First-principles data

| Crystal | Space group | System | Theory | Remark | Average volume per atom [Å3/atom] | measured |
|---|---|---|---|---|---|---|
| 2H-germanium | - | -2% uniaxial strain along [1-100] | DFT (PBEsol) | - | 23 | unstrained Ge (Fd-3m): volume = 22.64 Å³/atom (298 K, diffraction) |
| Br1 Ca4 Cl3 Se2 | Cm, no. 8 | - | PET-OMAD-S+D3(BJ) (machine-learned potential) | - | 26 | - |
| PbSe2 | Pa-3 | +1.2% biaxial strain in the (111) plane | SevenNet-0 (machine-learned potential) | - | 32 | - |
| B1 Ga2 P3 | Imm2, no. 44 | - | HSE06 hybrid DFT | - | 17 | - |
| Cu4SnPbTe6 | Cm | - | DFT (PBEsol) | - | 28 | - |
| K1 Sb1 Se2 | R-3m, no. 166 | - | DFT (PBEsol) | - | 28 | K1 Sb1 Se2 (P-1): volume = 30.48 Å³/atom (diffraction) |
| Sc1 Y1 Zn6 | P4/mmm, no. 123 | - | DFT (PBEsol) | - | 16 | - |
| Al2 Ga1 Sb3 | Imm2, no. 44 | - | r2SCAN meta-GGA | - | 29 | - |
| C1 Hf1 In1 Nb1 | P-3m1, no. 164 | - | SevenNet-l3i5 (machine-learned potential) | - | 17 | - |
| Be2 Hg4 Se5 Te1 | Cm, no. 8 | - | r2SCAN meta-GGA | - | 26 | - |
| Ge3 Si1 Ta4 Ti4 | Amm2, no. 38 | -2.4% biaxial strain in the (100) plane | HSE06 hybrid DFT | - | 16 | - |
| beta-tin | - | +1.2% biaxial strain in the (100) plane | GFN1-xTB (tight binding) | doubtful | 21 | unstrained Sn (I41/amd): volume = 27.05 Å³/atom (diffraction) |
| Ni1 W1 | Cmcm, no. 63 | - | EAM (force field) | - | 14 | - |
| Li2Be2PSb | P4mm | - | DFT (PBEsol) | - | 15 | - |
| Cs1 F6 K1 Zr1 | P312, no. 149 | - | PET-MAD-S 1.6 (machine-learned potential) | - | 23 | - |
| Br2 H1 Y1 | P6<sub>3</sub>/mmc, no. 194 | +2.4% biaxial strain in the (0001) plane | r2SCAN+D3(BJ) | - | 23 | - |
| nickel monoboride | P2<sub>1</sub>/m, no. 11 | - | DFT-LDA | - | 8 | NiB (Cmcm): volume = 8.02 Å³/atom (diffraction) |
| Ba2Bi | I4/mmm | - | PET-MAD-S 1.6 (machine-learned potential) | - | 45 | - |
| As1 In2 N1 | R3m, no. 160 | - | PET-OMat-S (machine-learned potential) | - | 22 | - |
| La1 Mg2 Pd2 | Fmmm, no. 69 | - | DFT-LDA | - | 20 | - |
| Al7 Bi3 P2 Sb2 | R3m, no. 160 | - | HSE06 hybrid DFT | - | 28 | - |
| CaZnOTe | P63mc | - | MS0 | - | 22 | - |
| Ba1 Cu2 Ge1 S4 | P3<sub>1</sub>21, no. 152 | -0.8% biaxial strain in the (0001) plane | MACE-MPA-0 (machine-learned potential) | - | 22 | unstrained Ba1 Cu2 Ge1 S4 (P31): volume = 21.65 Å³/atom (diffraction) |
| Hg1 Na2 S3 Se1 Si1 | Cm, no. 8 | - | HSE06 hybrid DFT | - | 24 | - |